Simulation summary

orthorhombic Zr3Nb3Ga2 (space group Pmm2, #25)
functional: PBEsol
crystallographic density Dx: 7.848 g cm⁻³
nearest-neighbor distance averaged over all atoms: 2.689 Å
cell parameter a: 5.220 Å
lattice parameter b: 5.342 Å
c lattice constant: 5.250 Å
mean bond length between the Zr site and its 14 nearest neighbours: 3.065 Å

orthorhombic SrCaTi2O6 (space group Imm2, #44)
functional: r2SCAN
crystallographic density Dx: 4.558 g cm⁻³
nearest-neighbor distance averaged over all atoms: 2.038 Å
cell parameter a: 5.482 Å
lattice parameter b: 7.711 Å
c lattice constant: 5.505 Å
mean bond length between the Ti site and its 6 nearest neighbours: 1.960 Å

CoSb3 (space group Im-3)
functional: PBE
crystallographic density Dx: 7.436 g cm⁻³
nearest-neighbor distance averaged over all atoms: 2.542 Å
cell parameter a: 9.117 Å
mean bond length between the Co site and its 6 nearest neighbours: 2.542 Å
measured: density = 7.63 g/cm³ (skutterudite, single crystal, X-ray density from cell constant, single-crystal X-ray diffraction), a = 9.039 Å

orthorhombic TaTi3Si4 (space group Pmmm, #47)
functional: LDA
crystallographic density Dx: 6.403 g cm⁻³
nearest-neighbor distance averaged over all atoms: 2.569 Å
cell parameter a: 3.526 Å
lattice parameter b: 4.273 Å
c lattice constant: 7.521 Å
mean bond length between the Ta site and its 12 nearest neighbours: 2.742 Å

rhombohedral SbGa4P3As2 (space group R3m, #160)
functional: PBEsol
crystallographic density Dx: 4.648 g cm⁻³
nearest-neighbor distance averaged over all atoms: 2.408 Å
cell parameter a: 3.888 Å
c lattice constant: 52.66 Å
mean bond length between the Sb site and its 4 nearest neighbours: 2.787 Å

zincblende tantalum(IV) carbide
functional: r2SCAN
crystallographic density Dx: 11.50 g cm⁻³
nearest-neighbor distance averaged over all atoms: 2.084 Å
cell parameter a: 4.812 Å
minimum Ta–neighbor distance d_min: 2.084 Å
measured: TaC (Fm-3m): density = 14.48 g/cm³ (theoretical (fully dense))

tetragonal Sr2BiTaO6 (space group I4/m, #87)
functional: LDA
crystallographic density Dx: 7.735 g cm⁻³
nearest-neighbor distance averaged over all atoms: 2.119 Å
cell parameter a: 5.784 Å
c lattice constant: 8.487 Å
mean bond length between the Sr site and its 8 nearest neighbours: 2.725 Å

rhombohedral Mn3SnP (space group R-3m, #166)
functional: PBE
crystallographic density Dx: 6.272 g cm⁻³
nearest-neighbor distance averaged over all atoms: 2.342 Å
cell parameter a: 5.840 Å
c lattice constant: 8.458 Å
mean bond length between the P site and its 6 nearest neighbours: 2.197 Å